Calculated properties

compound & symmetry & system & theory & remark & result & experiment \\
\hline
trigonal CdZn$_{5}$S$_{4}$Se$_{2}$ & P3m1 & shear strain of +6.75% between the [0001] and [11-20] directions & DFT-r2SCAN & - & softest optical mode frequency at q = 0 (negative if unstable) 29.93 cm⁻¹; average electronic part of the relative permittivity 5.798; static refractive index n(0) averaged over directions 2.408 & - \\
rhombohedral K$_{3}$RbZnAs$_{2}$ & R3m & - & DFT-PBEsol & doubtful & average electronic part of the relative permittivity 5.149; static refractive index n(0) averaged over directions 2.269 & - \\
tetragonal RuPtCoNi$_{5}$ & P4/mmm & - & DFT-r2SCAN & without LO-TO splitting & highest phonon wavenumber at q = 0 (without LO–TO splitting) 255 cm⁻¹ & - \\
AgSn2 & Fm-3m & on the lattice of CuSn2 & DFT (LDA) & without LO-TO splitting & highest phonon wavenumber at q = 0 (without LO–TO splitting) 164 cm⁻¹ & - \\
Ba2CdO3 & C2/c & - & DFT-PBEsol & - & compression modulus 66 GPa & - \\
monoclinic Cd$_{6}$SeS$_{3}$Te$_{2}$ & C2 & shear strain of +3.6% between the [100] and [010] directions & PET-OMAD-S+D3(BJ) (machine-learned potential) & without LO-TO splitting & highest phonon wavenumber at q = 0 (without LO–TO splitting) 284 cm⁻¹ & - \\
AlB2-type HfB$_{2}$ & - & ε_[11-20] = -3%, uniaxial & rev-vdW-DF2 & - & mean atomic volume 9.7 Å³/atom & unstrained HfB2 (P6/mmm): volume 9.90 Å³/atom (diffraction) \\
monoclinic Cs$_{2}$MgZnSTe$_{2}$ & Cm & - & TASK & - & reciprocal of the direction-averaged inverse hole effective mass 0.818 m_e & - \\